DFT results

- AlPO4 (space group No. 82): DFT (PBEsol) lattice constant a 5.051 Å, c-axis length 7.417 Å, density 2.140 g/cm^3, mean nearest-neighbour distance 1.568 Å, shortest center-to-vertex distance in the O coordination polyhedron 1.533 Å, first-shell O bond distance (max.) 1.533 Å; vs measured: AlPO4 (phase not stated): density 2.57 g/cm³ (single crystal)
- rock-salt NaCl (space group No. 225), at a pressure of 6 GPa: DFT (PBE) atomic volume 19.5 A^3/atom; vs measured: NaCl (Fm-3m) at ambient pressure: volume 22.43 Å³/atom (diffraction)
- Nb2W2CN (space group No. 99): DFT (PBE) near-Fermi-level density of states (DOS, window half-width ≈ 0.2 eV) 0.350 states/eV per atom
- AgAu (space group P3m1): PET-OMat-S (machine-learned potential) enthalpy of formation -0.03 eV per atom; vs measured: Ag0.5Au0.5 (alloy, Fm-3m): formation enthalpy -0.95 kcal/mol (solid solution)
- TiAgGa2 (space group No. 156): DFT (PBEsol) (remark: doubtful) average Fermi velocity 2.524 10⁵ m/s
- hcp Mg (space group P63/mmc): DFT-LDA ρλ along the c-axis 8.803 10⁻¹⁶ Ω m²
- GaAl2P2As (space group No. 156), +3% (0001) biaxial strain: PBEsol+D3(BJ) computed direct band gap 1.081 eV
- K4CdAs2 (space group No. 166): LAK enthalpy of formation -0.54 eV per atom
- SnPb3Se4 (space group No. 221): DFT (PBE) computed VBM–CBM gap 0.00 eV
- SiGe (space group R-3m): GFN1-xTB (tight binding) atomic volume 23.0 A^3/atom
- ScAgSe2 (space group No. 164), +0.75% (0001) biaxial strain: AM05 average electron effective mass 0.46 m_0
- layered LiRhO2 (space group R-3m), +1.6% uniaxial strain along [11-20]: PET-OMat-S (machine-learned potential) (remark: without LO-TO splitting) ω_max(Γ) 493 cm-1
- Sr4SeS3 (space group Pm-3m): r2SCANh (remark: doubtful: it includes the strain energy of another functional's geometry) SrS–SrSe mixing energy (Fm-3m endmembers as reference) 10.95 meV/atom
- TaB (space group Cmcm): DFT (PBEsol) atomic volume 11.1 A^3/atom; vs measured: volume 11.21 Å³/atom (diffraction)
- B2 TiRu (space group Pm-3m): DFT (PBEsol) largest normal-mode wavenumber at the simulation cell's Brillouin-zone center 277.2 cm-1, VRH Poisson's ratio 0.286, longitudinal sound velocity vl (polycrystalline) 6.674 km/s, vt (polycrystal) 3.651 km/s, Debye temperature (elastic) 501.5 K
- D022 TaAl3, -1.2% (110) biaxial strain: PET-OMAD-S (machine-learned potential) atomic volume 15.3 A^3/atom; vs measured: unstrained TaAl3 (I4/mmm): volume 15.75 Å³/atom (293 K, diffraction)
- AgCuSn2 (space group P-3m1): SevenNet-0 (machine-learned potential) atomic volume 21.6 A^3/atom
- NaCl-type ScAs: DFT (PBEsol) enthalpy of formation -1.41 eV per atom; vs measured: formation enthalpy -268 kJ/mol (298 K, thermochemical tables)
- Sn3GeO8 (space group No. 71): HSE06@PBE computed VBM–CBM gap 2.71 eV
- Ti3Ru2Os (space group No. 164): PET-OMAD-S (machine-learned potential) enthalpy of formation -0.72 eV per atom
- rock-salt MgS (space group Fm-3m): r2SCAN meta-GGA computed direct band gap 4.665 eV
- SnSi7 (space group No. 121), at the lattice parameters of GeSi7: r2SCAN meta-GGA mean nearest-neighbour distance 2.336 Å, ⟨dNN⟩ (Sn site, 4-fold coordination) 2.515 Å
- CoAgAl3 (space group No. 156): r2SCAN meta-GGA near-Fermi-level density of states (DOS, window half-width ≈ 0.2 eV) 0.246 states/eV per atom, arithmetic mean of the Voigt and Reuss shear moduli 77.03 GPa, VRH-averaged elastic modulus E 191.9 GPa, elastic tensor component C11 224.4 GPa, elastic tensor component C12 80.66 GPa, elastic tensor component C13 67.62 GPa
- GeSi3 (space group No. 115): HSE06 hybrid DFT computed VBM–CBM gap 0.94 eV